rhombohedral AlZnSbTe (R3m, #160) was studied in DFT-HSE06, where its heat of formation equals -0.44 eV per atom. orthorhombic Pb2La5As (Pbam, #55) was studied in r2SCAN+rVV10, where its heat of formation equals -0.95 eV per atom. Within DFT-r2SCAN, hexagonal Mo2Sc3Si3 (P6_3/mcm, #193) is found to have a heat of formation of -0.70 eV per atom. Within DFT-r2SCAN, monoclinic V3Zr2Si4 (P2_1/c, #14) is found to have a heat of formation of -0.83 eV per atom. Within DFT-r2SCAN, cubic CoTcHf2 (Fm-3m, #225) is found to have a heat of formation of -0.49 eV per atom. Within HSEsol, tetragonal Sn8ZnBe7Sb16 (I-4, #82) is found to have a heat of formation of -0.04 eV per atom. Measurements on ZrS2 (P-3m1) find a formation enthalpy of -577.4 kJ/mol (hexagonal, 298 K). Within r2SCAN+rVV10, 1T-ZrS2 is found to have a heat of formation of -1.80 eV per atom. Within DFT-r2SCAN, orthorhombic CuPd4Mg (Cmmm, #65) is found to have a heat of formation of -0.34 eV per atom. Within DFT-r2SCAN, Pt5Se8 (F-43m) is found to have a heat of formation of -0.38 eV per atom. Ca2LaAgF8 (I4/mmm) was studied in DFT-r2SCAN, where its heat of formation equals -3.78 eV per atom. orthorhombic Y3Se2 (Pnma, #62) was studied in DFT-r2SCAN, where its heat of formation equals -1.53 eV per atom. Within DFT-r2SCAN, La2MgO2Se2 (Ibam) is found to have a heat of formation of -2.82 eV per atom. Sc5N4 (C2/m) was studied in DFT-r2SCAN, where its heat of formation equals -1.95 eV per atom. Experimentally, TaLiO3 (rhombohedral, R3c) has a formation enthalpy of -2.935 eV/atom (powder, 298 K, oxide melt solution calorimetry with thermochemical cycle). Within r2SCAN+U, ilmenite-type TaLiO3 is found to have a heat of formation of -2.98 eV per atom. Within DFT-r2SCAN, rhombohedral Th2C (R-3m, #166) is found to have a heat of formation of -0.26 eV per atom. Within r2SCAN+rVV10, monoclinic GaY2Si (P2_1/m, #11) is found to have a heat of formation of -0.88 eV per atom. Within DFT-r2SCAN, hexagonal Ga2Pt3Ca (P6/mmm, #191) is found to have a heat of formation of -0.94 eV per atom. Within DFT-HSE06, triclinic AuSeO3 (P-1, #2) is found to have a heat of formation of -0.40 eV per atom. Within DFT-r2SCAN, orthorhombic HfCa2O4 (Pbca, #61) is found to have a heat of formation of -3.51 eV per atom. Within r2SCAN+rVV10, orthorhombic InCaSb (Cmcm, #63) is found to have a heat of formation of -0.79 eV per atom. Within DFT-r2SCAN, monoclinic Bi4RbSe7 (C2/m, #12) is found to have a heat of formation of -0.57 eV per atom. tetragonal MnMg3Te4 (P-4m2, #115) was studied in r2SCAN+rVV10, where its heat of formation equals -0.90 eV per atom. trigonal Sn3In2ZnAu4 (P3m1, #156) was studied in DFT-r2SCAN, where its heat of formation equals -0.17 eV per atom. Within DFT-r2SCAN, orthorhombic Pt5RbGe3 (Cmcm, #63) is found to have a heat of formation of -0.45 eV per atom. tetragonal Al4RhSrSi2 (P4/mmm, #123) was studied in DFT-r2SCAN, where its heat of formation equals -0.58 eV per atom. tetragonal Ga2CuNb (P4/mmm, #123) was studied in r2SCAN+rVV10, where its heat of formation equals -0.33 eV per atom. orthorhombic Pd3Ta2Se8 (Pbam, #55) was studied in r2SCAN+rVV10, where its heat of formation equals -0.70 eV per atom. orthorhombic MgBa3Li (Pmc2_1, #26) was studied in DFT-PBEsol, where its heat of formation equals 0.02 eV per atom. tetragonal NbSiSb (P4/nmm, #129) was studied in DFT-r2SCAN, where its heat of formation equals -0.46 eV per atom. orthorhombic Hf6ZnN4 (Cmcm, #63) was studied in DFT-r2SCAN, where its heat of formation equals -1.46 eV per atom. As measured, Ti5Si3 (P63/mcm) has a formation enthalpy of -579 kJ/mol (hexagonal). D88 Ti5Si3 was studied in DFT-r2SCAN, where its heat of formation equals -0.80 eV per atom. trigonal Ga2Mg2Se4S (P-3m1, #164) was studied in HSE06+D3, where its heat of formation equals -1.08 eV per atom.